compound  symmetry  system  method  remark  result  experimental value
orthorhombic Fe$_2$CoPt  Pmm2, No. 25  (001)-plane biaxial strain: +1.6%  GGA-PBE  -  cell length a 2.844 Å; length of lattice vector b 5.794 Å; c 9.382 Å; mass per unit volume 11.79 g/cm3; avg. NN distance r$_{NN}$ 2.484 Å; distance from cobalt to the closest atom in its first coordination shell 2.424 Å  -
trigonal Sn$_2$SeCTe$_5$  P3m1, No. 156  -  MACE-MPA-0 (machine-learned potential)  doubtful: it includes the strain energy of another functional's geometry  ΔH$_f$ 0.37 eV per atom  -
trigonal SnSi$_5$C$_6$  P3m1, No. 156  at 3 GPa  GFN1-xTB (tight binding)  -  calculated minimum direct energy gap 2.659 eV  -
Rb2PbPBr  Cmmm, orthorhombic  -  LDA  -  ΔH$_f$ -0.76 eV per atom  -
trigonal VNbCN  P3m1, No. 156  -  GGA-PBE  -  ΔH$_f$ -0.67 eV per atom  -
L12 AuCu$_3$  Pm$\bar{3}$m, No. 221  -  GGA-PBEsol  without LO-TO splitting  maximum zone-center phonon frequency (no LO-TO splitting) 226 cm⁻¹  -
Cr4S3OBr4  -  sheet, +1% biaxial strain in its plane  GGA-PBEsol  -  net magnetic moment μ 1.00 μB per atom  -
monoclinic Sr$_2$GdAu$_5$S$_6$  C2/m, No. 12  -  PBE+U  -  maximum local spin moment 6.860 μB  -
fcc iridium  Fm$\bar{3}$m, No. 225  at 12 GPa  r²SCAN  -  mean atomic volume 13.9 Å³/atom  Ir (Fm-3m) at ambient pressure: volume 14.15 Å³/atom (diffraction)
Ga2AlN3  Cm  -1.5% biaxial strain in the (001) plane  GGA-PBEsol  -  harmonic mean of the directional hole effective masses 0.554 m₀; strain energy per atom 5.905 meV per atom; average in-plane normal stress (+ tensile, − compressive) -5.670 GPa  -
rhombohedral K$_2$TaNbO$_6$  R3m, No. 160  (0001)-plane biaxial strain: +0.75%  GGA-PBE  -  strain energy per atom 1.086 meV per atom; average in-plane normal stress (+ tensile, − compressive) 2.019 GPa  -
tetragonal FeCo$_2$MnNi$_4$  P$\bar{4}$m2, No. 115  -  GGA-PBE  -  DOS within ~0.2 eV of E$_F$ 0.889 states/eV per atom; spin polarisation in the vicinity of the Fermi level -21.60 %; maximum local spin moment 3.266 μB  -
hcp Fe  P63/mmc  +1.5% biaxial strain in the (10-10) plane  GGA-PBE  doubtful  mean atomic volume 10.4 Å³/atom  unstrained Fe (Im-3m): volume 11.70 Å³/atom (8 K, diffraction)
zinc-blende InP  F-43m  +2% uniaxial strain along [111]  Vashishta (force field)  without LO-TO splitting  maximum zone-center phonon frequency (no LO-TO splitting) 315 cm⁻¹  unstrained InP (zinc blende (B3), F-43m): highest zone-centre phonon 306.9 cm⁻¹ (confocal micro-Raman)
rhombohedral V$_2$CO  R$\bar{3}$m, No. 166  at 6 GPa  GGA-PBEsol  -  density of states at the Fermi energy 0.500 states/eV per atom; Fermi-surface average of v$_F$ 4.386 10⁵ m/s  -
monoclinic HfTi$_2$N$_3$  C2/c, No. 15  -  GGA-PBE  -  mass per unit volume 8.432 g/cm3; avg. NN distance r$_{NN}$ 2.152 Å; cell length a 5.335 Å; length of lattice vector b 9.262 Å; c 5.344 Å; interaxial angle β in the conventional cell 109.4 °  -